{"compound": "zinc telluride", "system": "biaxial ε_∥ = +2.4%, (001) plane", "method": "GW (G₀W₀@PBEsol)", "calculated E_g [eV]": 1.66, "lab value": "unstrained ZnTe (F-43m): band gap = 2.39 eV (2 K)"}
{"compound": "BaSrTi2O6", "space_group": "P4mm", "system": "+2.4% uniaxial strain along [100]", "method": "PBE0", "calculated E_g [eV]": 3.98, "lab value": "Ba0.5Sr0.5TiO3 (alloy, Pm-3m): optical gap = 3.05 eV (film, spin-coated at 5500 rpm on Si(100), annealed 850 C, reflectance Tauc plot)"}
{"compound": "monoclinic CuSbS2O8", "space_group": "Pm, no. 6", "system": "biaxial ε_∥ = -2.4%, (001) plane", "method": "LAK", "calculated E_g [eV]": 0.27}
{"compound": "trigonal lanthanum lutetium oxide", "space_group": "P3m1, no. 156", "method": "SCAN", "calculated E_g [eV]": 4.53, "lab value": "LaLuO3 (Pnma): optical gap = 5.6 eV (at an unstated temperature, on a single crystal)"}
{"compound": "monoclinic W3Mo5", "space_group": "C2/m, no. 12", "system": "strained +6.75% in shear between [001] and [010]", "method": "DFT (LDA)", "calculated E_g [eV]": 0.00}
{"compound": "monoclinic Hf2ZrCN2", "space_group": "C2/m, no. 12", "system": "C2/m ordered phase", "method": "DFT-PBE", "calculated E_g [eV]": 0.00}
{"compound": "tetragonal Ca2ZrTiO6", "space_group": "P4mm, no. 99", "method": "GW (G₀W₀@PBE)", "calculated E_g [eV]": 4.24}
{"compound": "AlB2-type scandium diboride", "method": "rev-vdW-DF2", "calculated E_g [eV]": 0.00, "lab value": "band gap = 0 eV (a metal, no gap)"}
{"compound": "orthorhombic yttrium orthoniobate", "space_group": "Cmmm, no. 65", "method": "HSE06@PBE", "calculated E_g [eV]": 4.29, "lab value": "YNbO4 (monoclinic fergusonite, C2/c): band gap = 4.55 eV (powder, UV-vis diffuse reflectance)"}
{"compound": "rhombohedral TaNbSi2", "space_group": "R-3m, no. 166", "method": "WC", "calculated E_g [eV]": 0.00}
{"compound": "MgLaLuO4", "space_group": "I4mm", "method": "DFT-HSE06", "calculated E_g [eV]": 4.36}
{"compound": "monoclinic Sn4SeTe7", "space_group": "Pm, no. 6", "method": "r²SCAN+rVV10", "calculated E_g [eV]": 0.00}
{"compound": "rhombohedral NaAgO", "space_group": "R3m, no. 160", "method": "DFT-HSE06", "calculated E_g [eV]": 0.00}
{"compound": "cubic Al4SbAs3", "space_group": "P-43m, no. 215", "method": "GW (G₀W₀@PBE)", "calculated E_g [eV]": 1.29}
{"compound": "vacancy-ordered double perovskite Rb2ZrCl6", "space_group": "Fm-3m", "method": "DFT-PBE", "calculated E_g [eV]": 3.63}
{"compound": "wurtzite indium(III) phosphide", "method": "r²SCANh", "calculated E_g [eV]": 1.68, "lab value": "InP (P63mc): band gap = 1.42 eV (nanostructure, 300 K, photoluminescence)"}